Computed values

Formula  Symmetry  Case  Theory  Remark  Calculated band-gap energy [eV]  experiment
SrCuBi  P-6m2  (11-20) surface, 9.1 Å film  DFT-HSE06  -  0.38  -
AgCu3  R-3m  (11-20) surface, 4.0 Å film  DFT-PBEsol  -  0.00  -
Mn₃Si  Pmmn, #59  -  DFT-PBEsol  doubtful  0.00  Mn3Si (Fm-3m): band gap 0 eV (metallic, no gap)
rhombohedral NdOF  R3̄m, #166  -  PBEsol+SOC  -  0.18  -
AlAgAu₄Mg₂  R3̄m, #166  -  HSEsol  -  0.00  -
Ba4Zn2In  R-3m  (10-11) surface, 14.6 Å film  vdW-DF  -  0.00  -
Zr2Sn3S7Se3  Cm  -  HSE06+D3  -  1.59  -
Al₂YbGe₂  -  film, in (0001) orientation,, approximately 14 Å thick, with Ga on the outermost Al sites  DFT-HSE06  -  0.00  -
GaAuMg₂Sr  I4mm, #107  -  HSEsol  -  0.00  -
Mg₃CaSr₂(110)  P4/mmm, #123  5.7 Å thick film  DFT-HSE06  -  0.00  -
HgCaI₂(112̄0)  R3̄m, #166  6.6 Å thick film  DFT-HSE06  -  4.08  -
GaHg₂AgSe₄  I4̄2m, #121  -  DFT-r2SCAN  doubtful: the gap is so narrow that the bands may be crossed or inverted  0.02  -
VSiO₃(001)  C2/c, #15  9.9 Å thick film  PBEsol+DMFT  not the ground state  1.55  -
Mg₃SiS  Imma, #74  -  DFT-HSE06  doubtful: the gap is so narrow that the bands may be crossed or inverted  0.08  -
MoZrGe(001)  Pnma, #62  4.1 Å thick film  DFT-HSE06  -  0.00  -
IrWO₄(010)  Cmmm, #65  6.7 Å thick film  DFT-PBEsol  -  0.00  -
Sc₄Y  I4/m, #87  -  DFT-HSE06  -  0.00  -
AgAu₃Sc₂(110)  P4mm, #99  5.0 Å thick film  DFT-PBEsol  -  0.00  -
SrBeSbH  P3m1  -  DFT-HSE06  -  1.96  -
RuZn4  I4/m  -  HISS  -  0.00  -
InTe  I4/mcm  (101) surface, 8.1 Å film  WC  -  0.20  bulk InTe (I4/mcm): band gap 0.22 eV (polycrystal, optical absorption)
CaAg2In  -  (10-10) film, about 8 Å thick (on the ordered crystal's own axes), with Zn for the outermost Ag  DFT-r2SCAN  -  0.00  -
Al₄NP₂Sb  Pmm2, #25  -  DFT-HSE06  -  0.00  -
Sc3ZnN  R-3c  -  HISS  -  0.00  -
Zr2Ir6B  Fm-3m  (111) surface, 18.6 Å film  rev-vdW-DF2  -  0.00  -
Y4ScS4  I4/m  (101) surface, 9.1 Å film  DFT-HSE06  -  0.00  -
Al₅Ni₃Pt₂(110)  P4/mmm, #123  6.3 Å thick film  DFT-PBEsol  -  0.00  -
Ag2HgSiSeTe3  Cm  -  DFT-HSE06  -  0.85  -
Ga₂Cu₃NiHf₂(112̄0)  P3m1, #156  8.2 Å thick film  DFT-r2SCAN  -  0.00  -
CuYOSe(100)  P4/nmm, #129  5.8 Å thick film  HISS  -  1.46  bulk CuYOSe (P4/nmm): optical gap 2.58 eV (polycrystal, bulk)
GdOCl(100)  P4/nmm, #129  7.8 Å thick film  DFT-r2SCAN  -  4.13  -
HfZrSSe3  Cm  sheet, 1 layer  HSE06+D3  -  1.35  -